| Crystal | Space group | Case | Method | Remark | Result | measured |
|---|---|---|---|---|---|---|
| Hf<sub>5</sub>CN<sub>4</sub> | R-3m | -3.6% biaxial strain in the (0001) plane, other dimensions held | PET-OMAD-S (machine-learned potential) | - | strain energy 59.57 meV atom⁻¹; mean biaxial stress (tension positive) -24.84 GPa | - |
| trigonal Te | P3<sub>2</sub>21 | - | r²SCAN+D3(BJ) | - | atomic volume 34.0 A^3/atom | volume 34.00 Å³/atom (diffraction) |
| ordered Al<sub>0.75</sub>In<sub>0.25</sub>N | P6<sub>3</sub>mc | +3% biaxial strain in the (0001) plane | r2SCAN | - | computed direct gap E<sub>g</sub>,dir 2.847 eV | - |
| WS<sub>3</sub> | Pm-3m | - | PBEsol | without LO-TO splitting | highest phonon wavenumber at q = 0 (without LO–TO splitting) 379 cm^-1 | - |
| HfPtS<sub>2</sub>Se<sub>2</sub> | Pm | - | LDA | - | atomic volume 20.3 A^3/atom | - |
| TiNiSi2 | P4/mmm | - | PET-OMat-S (machine-learned potential) | - | G<sub>H</sub> 51.48 GPa; VRH Young's modulus 138.0 GPa; elastic stiffness coefficient c<sub>11</sub> 188.1 GPa; elastic stiffness coefficient c<sub>12</sub> 138.7 GPa; elastic stiffness coefficient c<sub>13</sub> 107.6 GPa; elastic stiffness coefficient c<sub>33</sub> 214.1 GPa | - |
| CuGaW<sub>2</sub>O<sub>8</sub> | P2 | - | mBJ | doubtful | hole conductivity effective mass (directional harmonic mean) 3.110 m_e | - |
| MoReP<sub>2</sub>Cl<sub>2</sub> | P-6m2 | at 4 GPa | LAK | - | DOS within ~0.2 eV of E<sub>F</sub> 0.650 states/eV per atom | - |
| CaHfO<sub>3</sub> | Pm-3m | on the lattice of CaTiO3 | vdW-DF | - | electron effective mass 0.47 m_e | - |
| ordered Na<sub>0.5</sub>Li<sub>0.5</sub>LaHf<sub>2</sub>O<sub>6</sub> | P1 | - | HSE06 | - | computed electronic band gap 5.48 eV | - |
| WReSSe<sub>3</sub> | P3m1 | - | PBE+D3(BJ) | - | magnetization M 0.08 μB per atom | - |
| OsAl<sub>2</sub> | I4/mmm | -0.8% biaxial strain in the (001) plane | r2SCAN | - | strain energy 2.242 meV atom⁻¹; mean biaxial stress (tension positive) -3.297 GPa | - |